Computed values

With DFT-r2SCAN, we obtain for hexagonal TiMoN2 (P-6m2, no. 187) (remark: without LO-TO splitting) a maximum zone-center phonon frequency (no LO-TO splitting) of 583 cm^-1. Calculations on tetragonal TiH2 (+3.38% shear strain between [001] and [110]) with DFT-PBEsol yield a density of states N(E) averaged over approximately E_F ± 0.2 eV of 0.361 states/eV per atom, a mean magnitude of the group velocity on the Fermi surface of 2.517 10⁵ m/s, an orientationally averaged unscreened plasma frequency of 3.162 eV, a (ρλ)_avg over directions of 15.55 10⁻¹⁶ Ω m², an E(ε) − E(0) of 0.427 meV per atom and a τ_shear of 0.765 GPa. Calculations on cristobalite-type BPO4 (I-4) (+3% biaxial strain in the (100) plane) with MACE-MPA-0+D3(BJ) (machine-learned potential) yield an average volume per atom of 11.3 A^3/atom. Experiment gives unstrained BPO4 (I-4) a volume of 10.38 Å³/atom (diffraction). With SevenNet-0 (machine-learned potential), we obtain for tetragonal NbRuAl2 (I-4m2, no. 119) an average volume per atom of 15.5 A^3/atom. With PET-OMAD-S (machine-learned potential), we obtain for perovskite-type YRh3B (Pm-3m) a polycrystalline shear modulus in the Voigt-Reuss-Hill approximation of 84.54 GPa, a polycrystalline Young's modulus (Hill) of 220.4 GPa, a single-crystal elastic constant C11 of 337.6 GPa, a single-crystal elastic constant C12 of 112.1 GPa, a single-crystal elastic constant C44 of 69.63 GPa and a Poisson's ratio (Hill) of 0.304. With PBEsol+D3(BJ), we obtain for hexagonal close-packed Zn (-2.4% biaxial strain in the (0001) plane) (remark: doubtful) a mean magnitude of the group velocity on the Fermi surface of 13.94 10⁵ m/s and an E(ε) − E(0) of 14.04 meV per atom. Calculations on C15 TaV2 with WC yield an E_f of -0.10 eV per atom. With DFT (LDA), we obtain for c-BN a relative energy vs. the wurtzite polymorph of -17.92 meV per atom. Calculations on tetragonal LuRu2Si2 (I4/mmm, no. 139) with optB88-vdW yield a calculated energy gap of 0.00 eV. Calculations on trigonal HgBe2S3 (P3m1, no. 156) with HSE06@PBE yield a calculated energy gap of 2.16 eV. Calculations on tetragonal CaRu2P2 (I4/mmm, no. 139) with DFT-PBEsol yield a density of 6.454 g/cm³, a ⟨d_NN⟩ of 2.479 Å, a lattice constant a of 4.030 Å, a c-axis length of 9.636 Å and an average Ca-site bond length (16 nearest neighbors) of 3.129 Å. Measurements on it find a = 4.046, c = 9.771 Å (X-ray diffraction). Calculations on cubic BeTe (F-43m, no. 216) with DFT-PBEsol yield an average volume per atom of 22.1 A^3/atom. Calculations on trigonal TiAl (P-3m1, no. 164) with PW91 yield an average volume per atom of 16.9 A^3/atom. Calculations on trigonal Sc2InN3 (P-3m1, no. 164) with DFT-PBEsol yield a m_h* (harmonic average over directions) of 0.394 m_e, a polycrystalline shear modulus in the Voigt-Reuss-Hill approximation of 124.6 GPa, a polycrystalline Young's modulus (Hill) of 310.1 GPa, a single-crystal elastic constant C11 of 402.4 GPa and a single-crystal elastic constant C12 of 112.7 GPa. Calculations on LiAgSb2 (P4/nmm) with DFT-PBEsol (remark: doubtful) yield a density of states N(E) averaged over approximately E_F ± 0.2 eV of 0.424 states/eV per atom. With DFT-PBEsol, we obtain for zinc-blende ZnS (F-43m, no. 216) (at 6 GPa) a m_h* (harmonic average over directions) of 0.361 m_e, a polycrystalline shear modulus in the Voigt-Reuss-Hill approximation of 33.20 GPa, a polycrystalline Young's modulus (Hill) of 90.17 GPa, a single-crystal elastic constant C11 of 131.2 GPa and a single-crystal elastic constant C12 of 92.89 GPa. Measurements on ZnS (F-43m) at ambient pressure find a Young's modulus of 73.8 GPa (multispectral grade, hot isostatically pressed). Measurements on ZnS (cubic, F-43m) at ambient pressure find a shear modulus of 33 GPa (polycrystal, 293 K, isotropic average from single-crystal data), a C11 of 107.9 GPa (single crystal, 298 K) and a C12 of 65 GPa (single crystal). Measurements on ZnS (zincblende, F-43m) at ambient pressure find a hole mass of 0.59 m_e (300 K).